First-principles data

Ta2Au6Al in C2/m (compare: mixture) was studied in DFT (LDA), where its volume in the local-density approximation equals 16.35 Å³ per atom and its formation energy in the local density approximation equals -0.217 eV atom⁻¹.
Within DFT-HSE06, Mg4Zn3O7 in P6_3 (remark: or more) is found to have a smallest HSE06 direct gap between the first and second conduction bands near the band edge of 3 eV.
Within r2SCAN+U, CaCeAlGeO6 in R3 is found to have a calculated bandgap of 1.96 eV.
The (010) surface of GaAl2N3 in Imm2 was studied in DFT-r2SCAN, where its surface energy γ equals 2.28 J/m^2.
GaSeBr in R3m was studied in HSE06+D3, where its net magnetic moment μ equals 0.00 μB per atom.
Within DFT-r2SCAN, CuGe2N3 in Cmc21 is found to have a mass density of 5.70 g/cm3, an energy relative to the most stable decomposition products of 104 meV atom⁻¹ and a cohesive energy (E_coh) of 4.36 eV atom⁻¹.
CrRu15GaGe15 in R3 was studied in r2SCANh, where its mass density equals 10.01 g/cm3 and its energy relative to the most stable decomposition products equals 30 meV atom⁻¹.
γ-triphosphorus pentanitride in Imm2 was studied in DFT-r2SCAN, where its B_0 equals 146 GPa. Measurements on P3N5 (Imm2) find a bulk modulus of 130.3 GPa (powder, high-pressure XRD).
BaCaHfO4 in Cmcm was studied in DFT-HSE06, where its net magnetic moment μ equals 0.00 μB per atom.
Ba5Ru4O15 in R-3m was studied in DFT-r2SCAN, where its maximum local magnetic moment equals 1.35 μB, its net magnetization equals 0.00 T and its FM stabilisation energy against the most favourable competing order equals -153 meV per magnetic atom.
Within r2SCANh, Cu16Cd7PtSi8Te8S24 in Cm is found to have a calculated bandgap of 0.90 eV.
Within r2SCAN+U+rVV10, NaCrF6 in P-1 is found to have a mass density of 3.08 g/cm3.